Simulation summary

Ca2PdO4 (Cmmm)
functional: LDA
static k value: 10

alpha-V₂O₅, +1.5% biaxial strain parallel to (100)
functional: GGA-PBEsol
static k value: 17
experimental value: unstrained V2O5 (Pmmn): static permittivity 13.84

AgGaSTe (Cc)
functional: r²SCAN
remark: doubtful
static k value: 11

LaAlO3 (R-3)
functional: GGA-PBEsol
static k value: 22
experimental value: LaAlO3 (phase not stated): static permittivity 23.4 (ceramic, at 10 GHz)

Ba₂H₃Br (P3̄m1)
functional: r²SCAN
static k value: 11

NaCaBN₂ (I4̄m2)
functional: GGA-PBEsol
static k value: 6

Li₅PS (P4/mmm)
functional: r²SCAN
static k value: 15

ZnTe (F-43m), +1.5% shear strain between [001] and [110]
functional: r²SCAN
static k value: 11
experimental value: unstrained ZnTe (F-43m): static permittivity 10.1